compound & symmetry & system & method & remark & result & experiment \\
\hline
BSe & R3m & (0001) surface & r2SCAN+rVV10 & - & E_surf 0.15 J m⁻² & - \\
half-Heusler titanium cobalt antimonide & - & - & Boltzmann equation in r2SCAN & - & r2SCAN BTE coherent share of κ_lat at 300 K 0.00 %; κL,max/κL,min at 300 K (r2SCAN, BTE) 1.00; smallest eigenvalue of the κL tensor at 300 K (r2SCAN-BTE) 24.97 W m-1 K-1; r2SCAN BTE mode-averaged phonon linewidth normalized by frequency at 300 K 0.40 %; isotropic average of the lattice thermal conductivity at 300 K at the r2SCAN level 24.97 W m-1 K-1 & thermal conductivity 25 W/(m K) (half-Heusler, 323 K, undoped) \\
Ca2YN2 & P-3m1 & - & r²SCAN & - & theoretical density 3.28 g cm⁻³; energy above the lowest-energy combination of other phases 12 meV/atom; cohesion energy 4.88 eV atom⁻¹; density of states at the Fermi energy 0.15 per eV per atom & - \\
MgGeN2 & P-4m2 & (112) surface & r2SCAN+rVV10 & - & ionization potential 5.36 eV & - \\
Lu₄C₃ (lutetium carbide) & I4̄3d & - & HSE06 & - & magnetic moment 0.00 μB per atom & - \\
Nd₂Zr₃O₉ (neodymium zirconium oxide) & P1̄ & - & HSEsol & without LO-TO splitting & highest Γ-point phonon frequency 799 1/cm & - \\
Ga₂Se₅ (gallium selenide) & C2 & - & r2SCANh & - & calculated minimum vertical gap between the valence and conduction bands 2.31 eV; calculated band gap with SOC 2.16 eV; theoretical density 4.69 g cm⁻³; energy above the lowest-energy combination of other phases 32 meV/atom & - \\
Co₂BeSi (cobalt beryllium silicide) & Fm3̄m & - & Meep, on r2SCAN & - & dense L/S contrast of the mask 97.7 %; reticle-induced offset in best focus between two pitches 5.7 nm & - \\
PrIr₂Si₂ (praseodymium iridium silicide) & I4/mmm & (001) facet & r²SCAN & - & E_surf 1.51 J m⁻² & - \\
Sr₂AgInAsPH₂ & Pmna & - & HSE06 & - & calculated Eg 1.75 eV & - \\
Sr₂LuTaN₄ (strontium lutetium tantalum nitride) & P2/c & - & HSE06 & - & cell volume per atom 14.4 Å3/atom & - \\
SrLaRh₂O₆ (strontium lanthanum rhodium oxide) & Pmn2₁ & (010) facet & r²SCAN & - & E_surf 1.35 J m⁻² & - \\
Sr₂Ga₂O₅ (strontium gallium oxide) & Ima2 & - & HSE06 & - & cell volume per atom 13.2 Å3/atom & - \\
intermetallic Pd₇Zn₈ (001) & Immm & - & r²SCAN & - & E_surf 1.09 J m⁻² & - \\
tetragonal lead titanium oxide & - & - & HSE06 & - & calculated minimum vertical gap between the valence and conduction bands 3.96 eV; calculated band gap with SOC 3.19 eV; theoretical density 7.41 g cm⁻³; energy above the lowest-energy combination of other phases -15 meV/atom & density 7.95 g/cm³ (tetragonal, single crystal, 293 K) \\
2H-gallium(III) antimonide (101̄0) & - & - & r2SCAN+rVV10 & - & E_surf 0.59 J m⁻² & - \\
MgSb₄O₁₁ & C2 & - & HSE06 & - & calculated minimum vertical gap between the valence and conduction bands 2.17 eV; calculated band gap with SOC 2.17 eV & - \\
TiFeCo₄Si₂ (titanium iron cobalt silicide) & P4/mmm & - & r²SCAN & - & theoretical density 7.25 g cm⁻³; energy above the lowest-energy combination of other phases 15 meV/atom; cohesion energy 5.23 eV atom⁻¹; density of states at the Fermi energy 0.15 per eV per atom & - \\
Tl₂Hg₄AlCl₉ (thallium mercury aluminum chloride) & P1 & - & HSEsol & - & magnetic moment 0.00 μB per atom & - \\
intermetallic Ru₂NbIn & Fm3̄m & - & HSE06 & - & calculated minimum vertical gap between the valence and conduction bands 0.61 eV & - \\
HgWSe₂ (mercury tungsten selenide) & P6̄m2 & - & r2SCAN+rVV10 & - & shear modulus μ 22 GPa; modulus of elasticity 56 GPa & - \\
PdV₂Se₆ (palladium vanadium selenide) & C2/m & - & linear response in r2SCAN & - & λep 0.65 & - \\
intermetallic NbVTcRu & F4̄3m & - & PBEsol & - & shear modulus μ 101 GPa; modulus of elasticity 270 GPa & - \\
inverse spinel nickel cobalt oxide & Imma & - & r²SCAN & - & cell volume per atom 9.4 Å3/atom & - \\
cadmium metatitanate & Pnma & - & r²SCAN & - & formation enthalpy -2.52 eV atom⁻¹ & CdTiO3 (phase not stated): formation enthalpy -1231.8 kJ/mol (298 K) \\
ordered Mg₀.₅Hg₀.₅S & R3̄m & - & G0W0 with the Bethe-Salpeter equation (from r2SCAN) & estimated for the indirect exciton, with the direct one at 3.28 eV & calculated G0W0+BSE optical gap 2.76 eV & - \\
CuSbTeSe & Pnma & temperature: 600, bands: hse06, carriers: holes, doping: 19 & strained cells' stresses (r2SCAN+rVV10) & - & input longitudinal modulus for the AMSET calculation 73 GPa & - \\
aluminum orthoarsenate & Cmcm & - & r²SCAN & - & largest principal value of the r2SCAN BTE lattice thermal conductivity tensor at 300 K 22.02 W m-1 K-1 & - \\
intermetallic LuAuSn & F4̄3m & temperature: 300 & Boltzmann equation in PET-MAD, on a structure that the potential relaxed and DFT didn't & - & mean LTC at 300 K (phonon Boltzmann equation, machine-learned force field) 7.18 W m-1 K-1; phonon thermal conductivity in the direction of highest conductivity at 300 K from Boltzmann transport calculations with an ML potential 7.18 W m-1 K-1; min. principal κL (300 K, BTE, MLIP) 7.18 W m-1 K-1; κph anisotropy ratio (max/min, 300 K, MLFF + BTE) 1.00; directionally averaged lattice thermal conductivity κL of the isotopically pure crystal at 300 K from the phonon BTE with an ML potential 7.23 W m-1 K-1; average phonon linewidth-to-frequency ratio at 300 K from the Boltzmann transport equation with a machine-learned interatomic potential 0.89 % & thermal conductivity 9 W/(m K) (polycrystal, 300 K, less the electrons' part, flash diffusivity with Dulong-Petit heat capacity) \\
Y₃MgAs₃Te & I4̄3m & - & r²SCAN & - & magnetic moment 0.00 μB per atom & - \\
CdAu₂SnS₄ (cadmium gold tin sulfide) & Pmma & - & r²SCAN & - & shear modulus μ 16 GPa; modulus of elasticity 44 GPa & - \\
intermetallic Cu₄Zn₃Al & R3̄m & - & r²SCAN & - & charge-current spin polarization Pj (majority spin positive) 0.00 %; ħω_p (minimum over directions) 8.58 eV; maximum plasma frequency over all directions 9.02 eV; ρλ product 8.4 10⁻¹⁶ Ω m²; (ρλ)_min (best transport axis) 8.1 10⁻¹⁶ Ω m²; ρ × λ (worst-case axis) 9.1 10⁻¹⁶ Ω m² & - \\